Benchmark for Na2PdCl4 (P4/ncc)

Volume. Experiment gives 24.56 Å³/atom (diffraction). Calculations give 24.47 Å³/atom with r²SCAN.